| compound | space group | case | experiment | theory | remark | net spin moment [μB per atom] |
|---|---|---|---|---|---|---|
| AlNiPt2 | P4/mmm | - | - | vdW-DF-C09 | - | 0.11 |
| VPt3 | Pm-3m | - | saturation moment per atom = 0.0253 μB (Cu3Au type, atomically ordered) | r2SCAN+SOC | doubtful | 0.34 |
| BaMnSO | P21/m | - | - | N12-SX | - | 0.00 |
| MnFeNiGa | F-43m | at 10 GPa | MnFeNiGa (F-43m) at ambient pressure: saturation moment per atom = 0.8625 μB (5 K, SQUID magnetometry) | DFT-PBEsol | - | 1.00 |
| Ba2OsBiO6 | R-3 | at 6 GPa | - | r2SCAN+SOC | not the ground state | 0.29 |
| PtRuCuAl | P42/mmc | - | - | DFT (r2SCAN) | - | 0.24 |
| NaLaVO4 | P4/nmm | -2.25% uniaxial strain along [001] | - | TM | not the ground state | 0.14 |
| FePt | Fddd | - | FePt (L1_0, P4/mmm): saturation moment per atom = 1.7 μB (approximate value, magnetometry) | DFT (r2SCAN) | - | 1.79 |
| Na2Rh | Fm-3m | at 3 GPa | - | r2SCAN+SOC | - | 0.01 |
| TiAuAg2 | I4/mmm | - | - | optB88-vdW | - | 0.16 |
| Na2MnSnI6 | R3 | - | - | hybrid DFT (HSE06) | - | 0.50 |
| MnGa2Se4 | I-4 | - | - | r2SCANh | - | 0.71 |
| CoFeB2 | Amm2 | - | - | WC | - | 0.21 |
| RhAu | Fddd | - | - | hybrid DFT (HSE06) | - | 0.61 |
| Rb2VF4 | I4/mmm | +1% isotropic strain within the (001) plane | - | DFT (LDA) | - | 0.00 |
| MnRuCoAl | F-43m | - | - | mBEEF | - | 0.76 |
| B19 TiAu | Pmma | +1.5% biaxial strain in the (001) plane | - | r2SCAN+SOC | - | 0.59 |
| PtNi5 | P-6m2 | -0.75% isotropic strain within the (0001) plane | - | MS-B86bl | - | 0.65 |
| MoMn2Al | Fm-3m | - | - | LDA (VWN) | - | 0.00 |
| BaMnZnF6 | P312 | - | - | DFT (r2SCAN) | - | 0.56 |
| Sc4HfTiIn6 | I4/mmm | - | - | AM05+SOC | - | 0.00 |
| Co8AgPd | C2/m | - | - | DFT (r2SCAN) | - | 1.55 |
| Fe4Ir | I4/m | - | - | hybrid DFT (HSE06) | - | 2.60 |
| chalcopyrite AgFeSe2 | - | - | - | PBEsol+SOC | - | 0.00 |